Compound & Symmetry & Case & Functional & Remark & Top optical phonon [cm⁻¹] & measured \\
\hline
LaPtI & P-3m1 & +2.25% biaxial strain in the (0001) plane & MACE-MPA-0+D3(BJ) (machine-learned potential) & without LO-TO splitting & 156 & - \\
Ag$_{2}$RbPS$_{4}$ & I$\bar{4}$2m, tetragonal & - & PBEsol & without LO-TO splitting & 515 & - \\
ordered Ga$_{0.2}$In$_{0.8}$P$_{0.4}$As$_{0.6}$ & Imm2, orthorhombic & - & PBEsol & without LO-TO splitting & 321 & - \\
Au$_{2}$InBS$_{4}$ & I$\bar{4}$, tetragonal & - & PBEsol & without LO-TO splitting & 589 & - \\
Ti$_{2}$VMoC$_{4}$ & P2/m, monoclinic & - & PBEsol & without LO-TO splitting & 763 & - \\
SrPb$_{2}$O$_{2}$I$_{2}$ & C2/m, monoclinic & - & rVV10 & without LO-TO splitting & 395 & - \\
Ti$_{3}$In & I4/mmm, tetragonal & +1% uniaxial strain parallel to [001] & PBEsol & without LO-TO splitting & 266 & - \\
SrHOI & P6$_{3}$mc, hexagonal & - & r2SCAN+D4 & without LO-TO splitting & 3715 & - \\
BaSi2 & P6/mmm & -3% biaxial strain in the (11-20) plane, other dimensions held & r2SCAN & without LO-TO splitting & 466 & BaSi2 (orthorhombic, Pnma): highest zone-centre phonon 486 cm⁻¹ (film, Raman microscopy) \\
Ba4Hf3O10 & I4/mmm & at 4 GPa & PBEsol & without LO-TO splitting & 737 & - \\
RbScTe$_{2}$ & P6$_{3}$/mmc, hexagonal & - & r2SCAN & without LO-TO splitting & 245 & - \\
NbTiSi$_{2}$ & Amm2, orthorhombic & - & PBEsol & without LO-TO splitting & 461 & - \\
ordered Cd$_{0.5}$Mg$_{0.5}$Se$_{0.25}$Te$_{0.75}$ & P3m1, trigonal & +3% [1$\bar{1}$00]/[11$\bar{2}$0] shear strain & r2SCAN & without LO-TO splitting & 274 & - \\
CsSrH$_{2}$F & P4/mmm, tetragonal & - & r2SCAN & without LO-TO splitting & 1049 & - \\
CuIn$_{4}$AlS$_{8}$ & P$\bar{4}$2m, tetragonal & - & PET-OMat-S (machine-learned potential) & without LO-TO splitting & 427 & - \\
cristobalite-type AlPO$_{4}$ & I$\bar{4}$, tetragonal & +1.5% uniaxial strain parallel to [100] & PBEsol & without LO-TO splitting & 1100 & - \\